compound & space group & case & method & volume [Å³/atom] & measured \\
\hline
B2 TiAu & Pm-3m & - & GGA-PBEsol & 16.8 & volume = 17.23 Å³/atom (diffraction) \\
cubic NaAu & #227 & - & PET-OMat-S (machine-learned potential) & 20.6 & - \\
tetragonal Zr$_2$CoGa$_8$ & #123 & - & GGA-PBE & 16.8 & - \\
rhombohedral GaAl$_3$O$_6$ & #146 & - & MACE-MPA-0+D3(BJ) (machine-learned potential) & 8.9 & - \\
cubic CoRh$_2$O$_4$ & #227 & at 4 GPa & GGA-PBE & 11.0 & - \\
antiperovskite La$_3$AlN & #221 & - & GGA-PBEsol & 25.4 & - \\
RhCu2Al3 & Fmm2 & - & SevenNet-l3i5 (machine-learned potential) & 14.1 & - \\
rock-salt PbSe & Fm-3m & - & GGA-PBE & 30.1 & volume = 28.71 Å³/atom (diffraction) \\
4H-SiC & - & +1.2% biaxial strain in the (0001) plane & r²SCAN & 10.6 & unstrained SiC (R3m): volume = 10.33 Å³/atom (diffraction) \\
CsCl-type RuSi & - & - & revPBE & 12.8 & - \\
tetragonal ScMn$_5$Sn$_2$C$_2$ & #139 & - & GGA-PBE & 14.0 & - \\
HfVSi2 & Pmmm & - & PET-OMat-S (machine-learned potential) & 15.4 & - \\
Ni2CuAl2 & P3m1 & - & GGA-PBE & 13.5 & - \\
C3Si2 & R3m & -2% biaxial strain in the (11-20) plane & MACE-MPA-0 (machine-learned potential) & 9.5 & - \\
hexagonal SnC & #186 & -1.5% uniaxial strain along [1-100] & PET-OMat-S (machine-learned potential) & 16.2 & - \\
trigonal Zn$_2$SSe & #156 & -1.5% biaxial strain in the (0001) plane & PET-OMat-S (machine-learned potential) & 21.4 & - \\
Ba3TaTi2O9 & P4/mmm & at 3 GPa & GGA-PBE & 13.2 & - \\
CdZn4S5 & R3m & - & SevenNet-l3i5+D3(BJ) (machine-learned potential) & 20.6 & - \\
CuInS2 & P3m1 & - & PET-MAD-S 1.6+D3(BJ) (machine-learned potential) & 20.9 & CuInS2 (I-42d): volume = 21.22 Å³/atom (diffraction) \\
monoclinic Ga$_3$AlO$_6$ & #8 & - & GFN1-xTB (tight binding) & 11.1 & - \\
AlSb & F-43m & +3% biaxial strain in the (111) plane & RPBE & 32.3 & unstrained AlSb (F-43m): volume = 28.86 Å³/atom (diffraction) \\
NiAs-type IrSn & #194 & - & PET-OMat-S (machine-learned potential) & 19.9 & volume = 19.05 Å³/atom (diffraction) \\
monoclinic AgInW$_2$O$_8$ & #3 & - & GGA-PBEsol & 12.4 & AgInW2O8 (P2/c): volume = 12.95 Å³/atom (diffraction) \\
Cu2InAlO4 & P2/m & - & MACE-MPA-0+D3(BJ) (machine-learned potential) & 12.0 & - \\